When SrBi2S6 [P-31m] is calculated with PBEsol, the cell volume per atom is 27.2 Å3/atom. We ran r2SCAN on Ba2AlSbO6 [Fm-3m] and found that its cell volume per atom is 12.7 Å3/atom. When tetragonal Cs2SeF2Cl4 [I4/mmm] (+2.25% uniaxial strain along [110], other dimensions held) is calculated with HSE06, the lowest q = 0 optical phonon frequency ν_opt (minus sign if imaginary) is -29.10 cm-1. We ran r2SCAN+rVV10 on SrSiN2 [I-42d] and found that its enthalpy of formation is -1.40 eV/atom. We ran PBEsol on monoclinic NaBiO2 [C2/c] and found that its lowest q = 0 optical phonon frequency ν_opt (minus sign if imaginary) is 74.62 cm-1, its directionally averaged lattice thermal conductivity κL at 300 K is 2.049 W/(m·K) and its average κL at 300 K (isotopically pure) is 2.050 W/(m·K). We ran PET-OMat-S (machine-learned potential) on rhombohedral CdHg4Zn3Se8 [R3m] and found that its elastic modulus C44 is 16.62 GPa, its ν_VRH is 0.325, its polycrystalline longitudinal sound velocity is 3.289 km s⁻¹, its transverse acoustic velocity vT in polycrystalline form is 1.674 km s⁻¹ and its Debye temperature from elastic constants is 184.1 K. We ran WC on tetragonal Cd2BaP2 [I4/mmm] and found that its calculated energy gap is 0.00 eV. When Cd2BaP2 (P-3m1) is measured, the band gap is 1.46 eV (powder, photoluminescence). When Ag2Ga2S3Te [P3m1] is calculated with rVV10 (remark: without LO-TO splitting), the highest optical phonon frequency at Γ is 231 cm-1. We ran PBEsol on B2 CoHf and found that its net spin moment is 0.29 μB per atom. When monoclinic K2Na2SnO4 [C2/m] is calculated with SevenNet-l3i5+D3(BJ) (machine-learned potential), the cell volume per atom is 16.0 Å3/atom. We ran vdW-DF-cx on antifluorite Mg2C (+1.5% biaxial strain in the (001) plane) (remark: without LO-TO splitting) and found that its highest optical phonon frequency at Γ is 373 cm-1. We ran r2SCAN on trigonal LaAu2AgGa2 [P-3m1] and found that its ρλ along the c-axis is 35.16 10⁻¹⁶ Ω m². We ran LDA on Rb2LiIrI2Br4 [C2/m] (remark: doubtful: it includes the strain energy of another functional's geometry) and found that its energy of mixing ΔE_mix (reference states: Rb2LiIrBr6 and Rb2LiIrI6, both in space group P-3m1) is 0.733 meV/atom. We ran PBEsol on cubic NaLi3TiS4 [P-43m] and found that its elastic modulus C44 is 4.79 GPa, its ν_VRH is 0.346, its polycrystalline longitudinal sound velocity is 4.439 km s⁻¹, its transverse acoustic velocity vT in polycrystalline form is 2.152 km s⁻¹ and its Debye temperature from elastic constants is 255.3 K. We ran HSE06 on hexagonal TiRu2 [P-6m2] (remark: without LO-TO splitting) and found that its highest optical phonon frequency at Γ is 287 cm-1. We ran HISS+SOC on Ca2SrHf2O7 [I4/mmm] and found that its calculated energy gap is 5.97 eV. When hexagonal ScTi [P-6m2] (3 + 3 superlattice) is calculated with HSE06 (remark: doubtful: it includes the strain energy of another functional's geometry), the enthalpy of formation is 0.07 eV/atom. We ran r2SCAN on cubic MoAl [Fd-3m] and found that its lowest q = 0 optical phonon frequency ν_opt (minus sign if imaginary) is 195.0 cm-1 and its 300 K electron mean free path is 12.62 nm. When 2H-CuAlO2 (-1.5% uniaxial strain along [1-100]) is calculated with MS-B86bl, the calculated minimum vertical band gap is 2.524 eV. When tetragonal NiAu3 [I4/mmm] is calculated with vdW-DF-C09, the calculated energy gap is 0.00 eV. We ran HSE06 on gamma-LiBO2 and found that its calculated energy gap is 9.21 eV. As measured, LiBO2 (P21/c) has an optical gap of 7.56 eV (vacuum-UV transmission cutoff). We ran PBEsol on tetragonal Mn4RhAu3 [I4/mmm] (remark: not the ground state; without LO-TO splitting) and found that its highest optical phonon frequency at Γ is 239 cm-1. We ran r2SCAN+rVV10 on cubic Ni7Ge [Fm-3m] (+3.6% biaxial strain in the (001) plane, other dimensions held) and found that its density of states within about 0.2 eV of the Fermi energy is 0.833 states/eV per atom, its degree of spin polarisation around EF is -59.70 %, its largest single-site spin moment (m_max) is 0.870 μ_B, its total energy per atom referenced to zero strain is 36.88 meV/atom and its mean biaxial stress (tension positive) is 14.02 GPa. We ran PBEsol on MgHfCu4Zn2 [P4/mmm] and found that its cell volume per atom is 13.9 Å3/atom.